the CoNi7Si8(010) surface (#2) (spin-paired calculation) was studied in r2SCAN, where its work function equals 4.7 eV. LiSbO3 (lithium antimonate) (#148) was studied in rev-vdW-DF2, where its density equals 5.10 g/cm³ and its energy above competing phases equals 24 meV/atom. Bi2MgO6 (magnesium bismuthate) (#162) was studied in r2SCAN, where its shear modulus equals 51 GPa and its Young's modulus equals 133 GPa. BiMgTaO6 (#102) was studied in r2SCAN (remark: with spin-orbit coupling), where its energy above competing phases equals 51 meV/atom. Mg3Mo2Al18 (#227) was studied in r2SCAN, where its formation energy equals -0.2 eV per atom. the Zr19C16As4(100) surface (#12) was studied in r2SCAN, where its surface energy equals 2.3 J/m². Within HSE06, Al2TeO6 (#150) is found to have a formation energy of -2.2 eV per atom. Within LDA, the GaTh2N2(112) surface (#129) is found to have a work function of 2.5 eV. the HfZn(001) surface (#63) was studied in PBEsol, where its work function equals 4.1 eV. Within HSE06, SrCa3GeSi (#166) is found to have a volume of 33 Å³ per atom. Pb2MoO4(SO4) (#82) was studied in r2SCAN+rVV10, where its density equals 6.63 g/cm³, its energy above competing phases equals 27 meV/atom and its cohesive energy equals 4.97 eV/atom. orthorhombic lanthanum rhodate was studied in r2SCAN, where its volume equals 13 Å³ per atom. Experimentally, it has a volume of 12.43 Å³/atom (294 K, diffraction).